DFT results

Q: What does r2SCAN give for Cs<sub>2</sub>LiMn(CN)<sub>6</sub> (Fm-3m, No. 225)?
A: The mean atomic volume is 18.7 A^3/atom.
Experimentally, it has a volume of 18.96 Å³/atom (diffraction).